{"compound": "LaZn3In", "space_group": "C2/m", "system": "Ga-on-Zn substitution (4-fold site), 1 of 18 replaced", "method": "vdW-DF2", "density of states within about 0.4 eV of the Fermi energy [states/eV per atom]": 0.459}
{"compound": "CaAuMgZnGa", "space_group": "C2", "method": "HSE06", "density of states within about 0.4 eV of the Fermi energy [states/eV per atom]": 0.403, "Hill shear modulus [GPa]": 23.12, "E_Hill [GPa]": 60.76, "ν (Hill average)": 0.314, "longitudinal wave velocity of the polycrystalline aggregate [km/s]": 3.692, "S-wave velocity of the polycrystalline material [km/s]": 1.923}
{"compound": "CuMn2S4", "space_group": "Fd-3m", "system": "N-on-S substitution, 12.5% N-doped", "method": "r²SCAN", "density of states within about 0.4 eV of the Fermi energy [states/eV per atom]": 0.281, "spin polarisation of the electronic states near the Fermi level [%]": 79.33, "M_tot per cell [μB]": 12.99, "highest spin moment of any atom [μB]": 3.045}
{"compound": "Ca5Ir3S6O6", "space_group": "P-62m", "method": "HSE06", "remark": "doubtful: the cells may be in different spin or electronic states, so their differences needn't come from the stated change", "density of states within about 0.4 eV of the Fermi energy [states/eV per atom]": 0.177}
{"compound": "Sn4GeSi3", "space_group": "R3m", "system": "neutral Si vacancy (next to 4 Si), 32-atom cell", "method": "LDA", "remark": "doubtful: the average over energy may be far from the value at the Fermi level itself, and can even change the other way", "density of states within about 0.4 eV of the Fermi energy [states/eV per atom]": 0.208}
{"compound": "LiLaSn2", "space_group": "Cmcm", "method": "MGGAC", "density of states within about 0.4 eV of the Fermi energy [states/eV per atom]": 0.254}
{"compound": "Mo3Ga4", "space_group": "Immm", "method": "r²SCAN", "density of states within about 0.4 eV of the Fermi energy [states/eV per atom]": 0.531}
{"compound": "Cu2SiTe3", "space_group": "Cm", "method": "OFR2", "density of states within about 0.4 eV of the Fermi energy [states/eV per atom]": 0.183}
{"compound": "TaCo2Al", "space_group": "Fm-3m", "expt.": "ordered moment = 0.75 μB (for Co)", "method": "LDA", "density of states within about 0.4 eV of the Fermi energy [states/eV per atom]": 0.790, "highest spin moment of any atom [μB]": 0.702}
{"compound": "Sc6InAl5", "space_group": "Immm", "system": "neutral In on the Al site (site 1 of 3), 24-atom simulation cell", "method": "LDA", "density of states within about 0.4 eV of the Fermi energy [states/eV per atom]": 0.592}
{"compound": "W2Mo2GeSi7", "space_group": "P4mm", "method": "HSE06", "density of states within about 0.4 eV of the Fermi energy [states/eV per atom]": 0.073}
{"compound": "Co2Al5", "space_group": "P63/mmc", "system": "Hg-on-Al substitution (next to 6 Al and 6 Co), 1 of 20 replaced", "method": "HSE06", "density of states within about 0.4 eV of the Fermi energy [states/eV per atom]": 0.234}
{"compound": "δ-Pd2Al3", "system": "Tl-on-Al substitution (11-fold site), 1 of 27 replaced", "method": "r²SCAN-L", "density of states within about 0.4 eV of the Fermi energy [states/eV per atom]": 0.243}
{"compound": "ordered In0.75Al0.25Sb", "space_group": "P-1", "system": "neutral Sb-site vacancy (next to 2 Al and 4 In), 32-atom simulation cell", "method": "WC", "density of states within about 0.4 eV of the Fermi energy [states/eV per atom]": 0.508}
{"compound": "Sc4As3S", "space_group": "Cmmm", "system": "neutral S-site vacancy, 32-atom simulation cell", "method": "r²SCAN", "density of states within about 0.4 eV of the Fermi energy [states/eV per atom]": 0.281}
{"compound": "BaGa2Ge2", "space_group": "Cmcm", "system": "neutral native Ge interstitial, 30-atom simulation cell", "method": "r²SCAN", "density of states within about 0.4 eV of the Fermi energy [states/eV per atom]": 0.199}
{"compound": "B2 MnPd", "system": "Si-on-Pd substitution, 1 of 16 replaced", "method": "r²SCAN", "density of states within about 0.4 eV of the Fermi energy [states/eV per atom]": 0.472, "M_tot per cell [μB]": 0.000, "highest spin moment of any atom [μB]": 4.271}
{"compound": "Rh2Pt7", "space_group": "P-31m", "system": "Ni substituting for Pt (next to 6 Pt and 6 Rh), 1 in 21", "method": "AM05", "remark": "doubtful", "density of states within about 0.4 eV of the Fermi energy [states/eV per atom]": 1.621, "M_tot per cell [μB]": 2.58}
{"compound": "W3CoB3", "space_group": "Cmcm", "system": "neutral native B interstitial, 42-atom simulation cell", "method": "HISS", "density of states within about 0.4 eV of the Fermi energy [states/eV per atom]": 0.248}
{"compound": "Pt8GaCu7", "space_group": "C2/m", "system": "near configuration", "method": "PBEsol", "density of states within about 0.4 eV of the Fermi energy [states/eV per atom]": 0.481}
{"compound": "Ca2CoNiN2", "space_group": "Pmmm", "method": "PBEsol", "density of states within about 0.4 eV of the Fermi energy [states/eV per atom]": 0.598}
{"compound": "Ca3Ru4Ge4", "space_group": "I-43m", "system": "Si-on-Ge substitution, 1 of 12 replaced", "method": "r²SCAN+SOC", "density of states within about 0.4 eV of the Fermi energy [states/eV per atom]": 0.487}
{"compound": "WHf2S6", "space_group": "P-31m", "method": "PBEsol+SOC", "density of states within about 0.4 eV of the Fermi energy [states/eV per atom]": 0.529}
{"compound": "BaIrPdIn2", "space_group": "Cmme", "system": "Pb-on-In substitution (5-fold site), 1 of 12 replaced", "method": "HSE06", "density of states within about 0.4 eV of the Fermi energy [states/eV per atom]": 0.458}
{"compound": "ScPdAuAg", "space_group": "I-4m2", "system": "neutral Au-on-Sc antisite, 32-atom cell", "method": "HSEsol", "density of states within about 0.4 eV of the Fermi energy [states/eV per atom]": 0.338}
{"compound": "HfZr2TiSe8", "space_group": "P3m1", "system": "Cl substituting for Se (site 7 of 8), 1 in 32", "method": "rVV10", "density of states within about 0.4 eV of the Fermi energy [states/eV per atom]": 0.318}
{"compound": "Zr3SiO", "space_group": "Cmcm", "system": "Pb-on-Zr substitution (site 2 of 2), 16.7% Pb-doped", "method": "HSE06", "density of states within about 0.4 eV of the Fermi energy [states/eV per atom]": 0.409}
{"compound": "La2TiIr3Si4", "space_group": "P-4m2", "system": "neutral Ir vacancy (5-fold site), 30-atom cell", "method": "r²SCAN", "density of states within about 0.4 eV of the Fermi energy [states/eV per atom]": 0.581}
{"compound": "Ni3Si", "space_group": "Pm-3m", "system": "Cr substituting for Ni, 1 in 24", "method": "r²SCAN", "density of states within about 0.4 eV of the Fermi energy [states/eV per atom]": 0.516, "spin polarisation of the electronic states near the Fermi level [%]": -10.61, "M_tot per cell [μB]": 5.29, "highest spin moment of any atom [μB]": 2.761}
{"compound": "Np2Pd2In", "space_group": "P4/mbm", "method": "rVV10", "remark": "not the ground state; doubtful: the cells may be in different spin or electronic states, so their differences needn't come from the stated change", "density of states within about 0.4 eV of the Fermi energy [states/eV per atom]": 2.055, "spin polarisation of the electronic states near the Fermi level [%]": 68.87}
{"compound": "Mo3Cu4Al4", "space_group": "Cm", "method": "r²SCAN", "density of states within about 0.4 eV of the Fermi energy [states/eV per atom]": 0.476}
{"compound": "YbZn11", "space_group": "I41/amd", "system": "Ga-on-Zn substitution (site 1 of 3), 1 of 22 replaced", "method": "r²SCAN", "remark": "doubtful", "density of states within about 0.4 eV of the Fermi energy [states/eV per atom]": 0.776}